Computed values

We ran DFT (PBE) on tetragonal NiCuAl(110) in I4mm (12.3 Å thin film) and found that its computed band gap is 0.00 eV. When a neutral Se vacancy (site 2 of 2) in a sheet of Hf3S4Se2 (27-atom cell, from the pure elements) is calculated with PET-MAD-S 1.6 (machine-learned potential), the E_form is 2.95 eV. We ran SevenNet-0 (machine-learned potential) on monoclinic In3PAsSb in C2 and found that its average volume per atom is 30.6 Å³/atom. We ran DFT (LDA) on Ga3SbS4 in I4/mmm (remark: doubtful) and found that its D(E) averaged from about 0.2 eV below to about 0.2 eV above E_F is 0.493 states/eV per atom. When trigonal Ge5Si2C in P3m1 is calculated with DFT (PBEsol), the average volume per atom is 19.2 Å³/atom. When Zr on the Ti site (6-fold site) in trigonal Ti3W3Al2C4 in P-3m1 (Zr doping level: 16.7%) is calculated with DFT (PBE), the cell length a is 3.094 Å, the cell length c is 18.67 Å, the ⟨d_NN⟩ (dopant site, 6-fold coordination) is 2.320 Å and the change in cell volume per atom is 2.080 %. Experiment gives MgBe2P2 (P-3m1) a = 3.65, c = 6.222 Å (Guinier X-ray powder diffraction). We ran DFT (PBEsol) on trigonal MgBe2P2 in P-3m1 and found that its cell length a is 3.627 Å, its cell length c is 6.178 Å, its theoretical density is 2.461 g/cm3, its avg. NN distance r_NN is 2.290 Å and its average bond length from P to its 4 closest atoms is 2.203 Å. When Al on the Cd site (site 1 of 5) in rhombohedral Cd5SSe4 in R3m (Al doping level: 20%) is calculated with r²SCAN+rVV10, the computed maximum bandgap in the neighbourhood of the Fermi energy is 0.458 eV and the computed energy separation between the highest filled and lowest empty states is 0.000 eV. We ran DFT (PBEsol) on a neutral interstitial C atom in fcc lithium (36 atoms/cell) and found that its D(E) averaged from about 0.4 eV below to about 0.4 eV above E_F is 0.462 states/eV per atom. When monoclinic Pt2SeTe3 in Cm is calculated with DFT (r2SCAN), the D(E) averaged from about 0.2 eV below to about 0.2 eV above E_F is 0.337 states/eV per atom. We ran DFT (PBE) on Cd on the Zn site in tetragonal PdZnAl4 in I422 (substituted fraction x = 1/4) and found that its cell length a is 6.244 Å, its cell length c is 5.134 Å, its ⟨d_NN⟩ (dopant site, 10-fold coordination) is 2.753 Å and its change in cell volume per atom is 2.462 %. We ran DFT (PBEsol) on tetragonal BaSrHf2O6 in P4/mmm and found that its average volume per atom is 14.1 Å³/atom. We ran DFT (PBEsol) on monoclinic CoCu4(100) in C2/m (14.6 Å thin film) and found that its work function Φ is 4.79 eV. We ran DFT (LDA) on B substituting for C in rock-salt NbC in Fm-3m (1 in 16) and found that its D(E) averaged from about 0.4 eV below to about 0.4 eV above E_F is 0.366 states/eV per atom. When Zr substituting for Ta in TaNbO5 in P2/m (1 in 4) is calculated with BLYP (remark: doubtful: it includes the strain energy of another functional's geometry), the substitutional energy is 0.60 eV. We ran SevenNet-0 (machine-learned potential) on trigonal In2SbP in P3m1 and found that its Voigt–Reuss–Hill shear modulus is 11.22 GPa, its VRH-averaged elastic modulus E is 30.60 GPa, its second-order elastic constant C11 is 52.61 GPa, its second-order elastic constant C12 is 29.17 GPa, its second-order elastic constant C13 is 27.66 GPa and its second-order elastic constant C33 is 62.34 GPa. We ran SevenNet-0 (machine-learned potential) on P on the S site in tetragonal strontium disulfide in I4/mcm (substituted fraction x = 1/16) and found that its substitutional energy is 1.21 eV. When tetragonal Al5As4Sb in I-4m2 is calculated with DFT (PBE), the computed maximum bandgap in the neighbourhood of the Fermi energy is 1.184 eV and the computed energy separation between the highest filled and lowest empty states is 1.184 eV. We ran DFT (PBEsol) on B on the Si site (site 5 of 5) in monoclinic GeSi5 in P2/m (B doping level: 5%) and found that its cell length a is 5.391 Å, its b is 3.810 Å, its cell length c is 11.48 Å, its ⟨d_NN⟩ (dopant site, 4-fold coordination) is 2.056 Å and its change in cell volume per atom is -3.946 %. When orthorhombic lithium magnesium nitride(001) (7.5 Å thin film) is calculated with DFT (PBE) (remark: doubtful: it includes the strain energy of another functional's geometry), the surface energy σ is 1.85 J m-2. When trigonal Cd2Zn2S3Te(11-20) in P3m1 (8.1 Å thin film) is calculated with DFT (r2SCAN), the E_vac − E_VBM is 5.64 eV. When trigonal Hf2TiC3(10-10) in P-3m1 (8.4 Å thin film) is calculated with DFT (PBE), the surface energy σ is 3.82 J m-2. We ran GFN1-xTB (tight binding) on a neutral Si vacancy (site 1 of 5) in CSi5 in P3m1 (24-atom cell) and found that its D(E) averaged from about 0.4 eV below to about 0.4 eV above E_F is 0.343 states/eV per atom. When monoclinic KLaC2O6(010) in Cm (5.2 Å thin film) is calculated with MACE-MPA-0+D3(BJ) (machine-learned potential), the surface energy σ is 0.59 J m-2.